r²SCAN predicts that Zn5Se4S [R3m] has a density of 5.08 g/cm³, an energy above competing phases of 8 meV/atom and a cohesive energy of 2.91 eV/atom.
GGA-PBE predicts that BeLiBN2 [#84] has a net moment of 0.00 μB/atom.
GGA-PBE gives CrTlCl3 [#15] a largest atomic moment of 3.28 μB, a magnetisation of 0.00 T and a lead of parallel spins over the best other order of -51 meV per magnetic atom.
GGA-PBE gives Bi2Au3Pd [#166] a calculated band gap of 0.00 eV.
r²SCAN predicts that InCo18 [#148] has a largest atomic moment of 1.95 μB, a magnetisation of 1.76 T, a size of the spin polarisation at Fermi level of 57 % and a lead of parallel spins over the best other order of 213 meV per magnetic atom.
GGA-PBE gives Al2MnTc [#225] a net moment of 0.00 μB/atom.
r²SCAN+U predicts that Sr2GaO3Cl [P4/nmm] (no spin) has a density of 4.98 g/cm³.
HSE gives TaCu3SeS3 [#160] a net moment of 0.00 μB/atom.
Measurements on SnTe (Fm-3m) find a density of 6.48 g/cm³ and a cohesive energy of 568 kJ/mol (heats of formation). r²SCAN+rVV10 gives CsCl-type tin monotelluride a density of 7.14 g/cm³, an energy above competing phases of 286 meV/atom, a cohesive energy of 2.98 eV/atom and a states at Fermi level of 0.70 per eV per atom.
r²SCAN predicts that AuLi3C4 [#155] has a density of 4.11 g/cm³, an energy above competing phases of 341 meV/atom and a cohesive energy of 4.68 eV/atom.
GGA-PBEsol predicts that Pt2NpGe2 [#14] has a net moment of 0.00 μB/atom.
r²SCAN gives FeMnLaP2 [#119] an energy of formation of -0.96 eV/atom.
r²SCAN+U gives Fe2SrO4 [#155] a density of 3.05 g/cm³ and an energy above competing phases of 232 meV/atom.
r²SCAN gives Tc6Li8O25 [#1] (spin polarisation off) a calculated least direct gap of 1.69 eV.
In experiments on AlPO4 (P3221), the volume is 12.88 Å³/atom (298 K, diffraction). GGA-PBE predicts that beta-cristobalite aluminum orthophosphate [#216] has a volume of 18.0 Å³/atom.
HSE gives AgAuI2 [I-42d] a calculated band gap of 1.52 eV.